GaAlAs2 (P-3m1) was studied in r²SCAN (remark: doubtful), where its lowest zone-centre optic mode frequency (negative when imaginary) equals 73.96 cm^-1.
K3Ta2NbO9 (P4/mmm) was studied in PBE0@PBE, where its calculated electronic band gap equals 4.2 eV.
RbCuScN2 (P-4m2) was studied in LDA, where its DOS within ~0.2 eV of E_F equals 0.704 states/eV per atom and its maximum local spin moment equals 0.001 μB.
Within LDA, Ge2SSe (Amm2) is found to have an electron effective mass of 0.25 m₀.
KBiTi2O6 (P4/mmm) was studied in GGA-PBEsol, where its mean atomic volume equals 12 Å³ per atom.
Within PET-MAD-S 1.6 (machine-learned potential), Sn3C2Ge (Cmc21) (remark: without LO-TO splitting) is found to have a top zone-centre optical mode of 597 cm^-1.
Experimentally, SnO2 (P42/mnm) at ambient pressure has a volume of 11.97 Å³/atom (diffraction). Within GGA-PBE, α-PbO2-type SnO2 (Pbcn) (at 8 GPa) is found to have a mean atomic volume of 12 Å³ per atom.
Within GGA-PBEsol, BaPbZr2O6 (Cmcm) is found to have an electron effective mass of 0.62 m₀.
ZrSnO4 (C2) was studied in GGA-PBEsol (remark: doubtful), where its harmonic average of the effective mass of holes over crystal directions equals 3.355 m₀.
TaPd3 (Pm-3m) was studied in PET-OMat-S (machine-learned potential), where its aggregate compressional wave velocity V_P equals 4.349 km s⁻¹, its polycrystalline shear wave velocity equals 1.717 km s⁻¹ and its elastic-constant Debye temperature T_D equals 231.4 K.
Within AM05, Ni3Ag2Cu7 (P-4m2) (remark: doubtful) is found to have a DOS within ~0.4 eV of E_F of 0.570 states/eV per atom.
Ba2SrTi3O9 (Pmm2) was studied in vdW-DF-cx (remark: doubtful: it includes the strain energy of another functional's geometry), where its formation energy from the elements equals -3.3 eV atom⁻¹.
In the lab, HfPd (Cmcm) shows a formation enthalpy of -134.8 kJ/mol (high-temperature mixing calorimetry at 1400 K). HfPd (Pm-3m) was studied in GGA-PBEsol, where its formation energy from the elements equals -0.6 eV atom⁻¹.
TlGaSeTe (P3m1) (biaxial ε_∥ = -1.2%, (0001) plane) was studied in PET-OMat-S+D3(BJ) (machine-learned potential), where its mean atomic volume equals 30 Å³ per atom.
Within GGA-PBE, Ca2TiSiO6 (P4/mmm) (remark: doubtful: it includes the strain energy of another functional's geometry) is found to have a formation energy from the elements of -2.9 eV atom⁻¹.
Fe5B2Si (I4/mcm) (-2.4% biaxial strain in the (001) plane) was studied in GGA-PBE, where its (001) out-of-plane strain equals 2.582 %.
Within MS2, B33 CuZr (biaxial ε_∥ = -3%, (100) plane) is found to have a calculated electronic band gap of 0.0 eV.
Within TPSS, Tl4Cl7 (R-3m) (external pressure of 4 GPa) is found to have an electron effective mass of 0.36 m₀.
Hf2ZrTiO8 (C222) (biaxial ε_∥ = +3.6%, (001) plane) was studied in r2SCAN+D3(BJ), where its strain-induced change in total energy equals 20.53 meV atom⁻¹ and its avg. in-plane stress (+ = tension) equals 6.816 GPa.
Within PBE+D3(BJ), HfReS2Se2 (P3m1) (biaxial ε_∥ = -1.5%, (0001) plane) is found to have a (0001) out-of-plane strain of 0.251 %.
Within MACE-MPA-0 (machine-learned potential), Li2BiNbO6 (R3) is found to have a c44 of 69.15 GPa, a ν_H of 0.241, an aggregate compressional wave velocity V_P of 5.606 km s⁻¹, a polycrystalline shear wave velocity of 3.275 km s⁻¹ and an elastic-constant Debye temperature T_D of 476.7 K.
GaAl3Se6 (R-3) was studied in SevenNet-l3i5 (machine-learned potential), where its formation energy from the elements equals -0.7 eV atom⁻¹.
Nb2CoNi (Pmmm) was studied in PET-OMat-S (machine-learned potential), where its lowest zone-centre optic mode frequency (negative when imaginary) equals 75.45 cm^-1.
Within PBEsol+D3(BJ)-ATM, Ti2CO2 (I4/mmm) (external pressure of 6 GPa) (remark: doubtful) is found to have a DOS within ~0.2 eV of E_F of 0.113 states/eV per atom.
As measured, PbTiO3 (P4mm) has a volume of 12.62 Å³/atom (298 K, diffraction). Within GGA-PBEsol, tetragonal perovskite lead titanate is found to have a mean atomic volume of 13 Å³ per atom.
Within SCAN, Li2ZrF6 (lithium hexafluorozirconate) (P-31m) (biaxial ε_∥ = -0.5%, (0001) plane) is found to have a strain-induced change in total energy of 0.442 meV atom⁻¹ and an avg. in-plane stress (+ = tension) of -0.519 GPa.
In the lab, K2Au4CdS4 (orthorhombic) shows a band gap of 2.79 eV. Within mBJ, K2Au4CdS4 (Ibam) is found to have a calculated electronic band gap of 3.0 eV.
Within GGA-PBEsol, spinel cadmium gallate (biaxial ε_∥ = +1%, (001) plane) is found to have an ε(0) of 12.
Within SevenNet-l3i5 (machine-learned potential), HfZr2MoN4 (Pmm2) is found to have an isotropic shear modulus μ (Hill approximation) of 86.67 GPa, a polycrystalline Young's modulus (Hill) of 234.6 GPa, a ν_H of 0.353, an aggregate compressional wave velocity V_P of 6.478 km s⁻¹, a polycrystalline shear wave velocity of 3.086 km s⁻¹ and an elastic-constant Debye temperature T_D of 455.2 K.
Within GGA-PBEsol, GeSi3O8 (Immm) (biaxial ε_∥ = +0.75%, (001) plane) is found to have a lowest zone-centre optic mode frequency (negative when imaginary) of 206.4 cm^-1, an ε_∞ (isotropic average) of 3.694 and a n_avg (long-wavelength limit, mean over directions) of 1.922.
Within GGA-PBEsol, LaMoP3 (Ama2) (external pressure of 2 GPa) is found to have a calculated electronic band gap of 0.0 eV.
MoCSi (I4mm) (biaxial ε_∥ = +3%, (001) plane) was studied in LDA, where its calculated electronic band gap equals 0.0 eV.